crystal	symmetry	case	theory	volume [Å³/atom]	measured
CaZrO3	R-3	-	r2SCAN	13.7	CaZrO3 (Pm-3m): volume 12.99 Å³/atom (diffraction)
SrCaSn	Pnma	-	r2SCAN+rVV10	34.5	volume 35.12 Å³/atom (diffraction)
ScZn2Ge	P4/mmm	-	r2SCAN+rVV10	16.1	-
SbSnTe2	R-3m	no spin	r2SCAN	33.0	-
Ag7Ba8F8NaTe8	I-4m2	-	r2SCAN+rVV10	24.8	-
Hg9Ru9Sc17	P4mm	-	MS2	18.9	-
Ba4P4Ti	P-43n	-	r2SCAN+rVV10	31.7	volume 31.70 Å³/atom (diffraction)
Pb8Zr7TiO24	Pm-3m	-	r2SCANh	14.0	-